Simulation summary

formula; space group; case; method; remark; calculated E_g [eV]; measured
Al1 Bi1 Cd2 O6; No. 146; -; r²SCAN0; -; 3.05; -
Ba2 Co1 O6 P1; No. 225; FM ordering; DFT (PBEsol); -; 0.00; -
Pt2 S5 Se1 Ti1; No. 156; ε_biax = +2% in the (0001) plane; M06-SX; -; 0.84; -
ordered Hg0.5Mg0.25Zn0.25Se; No. 40; -; hybrid DFT (HSE06); -; 1.03; -
As1 Co2 Ga1 Nb2; No. 122; -; PBEsol+DMFT; -; 0.67; -
Bi1 Cs1 Te2; No. 160; -; evGW0@PBEsol; -; 1.71; -
beta-Ga2Se3; -; [100], [010] shear strain component = +1.8%; hybrid DFT (HSE06); -; 2.12; unstrained Ga2Se3 (β, Cc): band gap = 1.98 eV (300 K, indirect, optical absorption)
S3 Se7 Sn3 Ta2; No. 156; -; MS-B86bl; -; 0.00; -
SrTlO6I; P312; -3% uniaxial strain along [1-100]; SOGGA11; -; 2.44; -
Hf3 N6 Ta2 W1; No. 156; -3% strain applied along the [11-20] axis; DFT (r2SCAN); -; 0.00; -
Mo2 S8 Ta1 Ti1; No. 187; +1.6% strain applied along the [1-100] axis; GFN1-xTB (tight binding); doubtful: it relaxed to a cell whose proportions differ from the given one's by over 8%; 0.00; -
C4 Co1 Hg1 N4 Se4; No. 82; ε_biax = +1.6% in the (001) plane; HISS; -; 3.75; -
ordered GaSe0.75S0.25; No. 8; Cm-ordered, unlike-pair fraction 44%; DD-r²SCANH; -; 2.45; -
B4 Mn1; No. 71; -; hybrid DFT (HSE06); -; 0.00; -
CaSnO3; R-3; -; hybrid DFT (HSE06); -; 4.82; band gap = 4.4 eV (powder, optical absorption)
W2Nb3C5; R-3m; -; DFT (PBEsol); -; 0.00; -
ordered GaP0.875Sb0.125; No. 121; cell parameters taken from Ga8As7Sb; DFT (PBEsol); -; 0.54; -
Ag3 Co4; No. 139; cell parameters taken from Ir4Ag3; PBEsol+DMFT; -; 0.00; -
Li2HgSiS2Se2; C2; -; PBE0; -; 3.83; -
BaTeP2O8; C2/m; -; DFT (PBEsol); -; 3.07; -
HfTiAsSb; P63mc; -; HSEsol; -; 0.00; -
Mg2Pb2P3As; C2; -; PBEsol+D3; -; 0.26; -
Co1 Ni1 Si2 W2; No. 166; -; PBEsol+DMFT; -; 0.00; -
NiPd4In; Cmmm; at 3 GPa; hybrid DFT (HSE06); -; 0.00; -